Ta4HfW5 (P4/mmm, no. 123) by r²SCAN -> volume per atom 17 Å3/atom
BaNi2O3 (Cmmm, no. 65) by PBEsol+DMFT -> maximum PM-phase persistent d-shell moment 1.801 μB, highest instantaneous on-site magnetic moment of the d electrons 1.857 μB
Cr3NbHf2N6 (P3m1), at 5 GPa by SevenNet-0 (machine-learned potential) -> volume per atom 10 Å3/atom
β-KrF2, pressurized to 2 GPa by HSE06+D3 -> lowest optical-branch frequency at the BZ center (negative for an imaginary mode) 45.48 1/cm
matlockite-type BaFBr (P4/nmm, no. 129) by GGA-PBEsol -> volume per atom 25 Å3/atom; vs measured: volume = 25.20 Å³/atom (diffraction)
Ca3Ga (P4/mmm, no. 123) by LDA (remark: without LO-TO splitting) -> highest Γ-point phonon frequency 177 1/cm
RuCo3NiAg3 (P1), P1 order with 43% unlike pairs by HSE -> total magnetic moment per atom 0.9 μB/atom
ordered Cd0.75Hg0.25S (Amm2, no. 38), (010)-plane biaxial strain: -1.5% by r²SCAN -> conduction-band effective mass 0.14 m0
C2H12Ga2N2 (P21/c, no. 14), pressurized to 2 GPa by vdW-DF-C09 -> conduction-band effective mass 1.51 m0
NbMo5Ir2 (P-4m2) by GGA-PBEsol -> calculated band-gap energy 0.0 eV
Cd6SnS3Se4 (Cm, no. 8) by GGA-PBEsol -> formation energy -0.5 eV atom⁻¹
ordered SnAs0.25P0.75 (Pm-3m, no. 221) by r²SCAN -> B0 80 GPa
MnB (Cmcm), +1.6% biaxial strain in the (010) plane, other dimensions held by PET-OMat-S (machine-learned potential) -> strain energy per atom 7.835 meV per atom, mean in-plane stress (negative in compression) 8.724 GPa
BaTaO3 (Pm-3m) by GGA-PBEsol -> crystal density 9.017 g/cm^3, ⟨dNN⟩ 2.204 Å, cell parameter a 4.071 Å, average Ta-site bond length (6 nearest neighbors) 2.035 Å
ZrPdGe (Pnma, no. 62) by GGA-PBEsol -> GH 85.89 GPa, modulus of elasticity (Hill average) 219.9 GPa, ν_VRH 0.280, longitudinal acoustic velocity (polycrystalline average) 5.609 km s⁻¹, transverse acoustic velocity vT in polycrystalline form 3.100 km s⁻¹, elastic-constant Debye temperature TD 402.0 K
TaMoCN (P3m1, no. 156) by HSE (remark: doubtful: it includes the strain energy of another functional's geometry) -> formation energy -0.5 eV atom⁻¹
CoPdAu2In (P3m1, no. 156) by HSE -> volume per atom 18 Å3/atom
Co3Pd2Ni3 (P3m1) by GGA-PBEsol -> volume per atom 12 Å3/atom
NiN4H6O4 (C2/m, no. 12), pressurized to 2 GPa by rev-vdW-DF2 -> median optical transition energy E_med 5.245 eV
NaCu2AsSe4 (P-42m, no. 111), lattice parameters set to AgCu2AsSe4 values by r²SCAN (remark: doubtful: it relaxed to a cell whose proportions differ from the given one's by over 8%) -> DOS within ~0.2 eV of EF 0.346 states/eV per atom
Nb4CdGaC2 (P-6m2, no. 187) by PET-MAD-S 1.6 (machine-learned potential) -> C44 95.49 GPa, ν_VRH 0.276, longitudinal acoustic velocity (polycrystalline average) 6.027 km s⁻¹, transverse acoustic velocity vT in polycrystalline form 3.352 km s⁻¹, elastic-constant Debye temperature TD 449.7 K
TaRu2Al5 (I4/mmm, no. 139), pressurized to 6 GPa by GGA-PBEsol -> B0 175 GPa
NiAs-type BaO (P63/mmc, no. 194), (10-10)-plane biaxial strain: -3% by LDA -> volume per atom 19 Å3/atom
CrFe5Al4 (P4/mmm, no. 123), +2.25% [001] uniaxial strain by GGA-PBEsol -> largest atomic spin magnetic moment 0.708 μB, strain energy per atom 3.482 meV per atom, σ (uniaxial, tension positive) 4.357 GPa